GGA-PBEsol run on rock-salt KCl (space group Fm-3m), -1.2% biaxial strain in the (001) plane finished: volume = 30 Å³/atom [experiment: unstrained KCl (Fm-3m): volume 30.94 Å³/atom (diffraction)]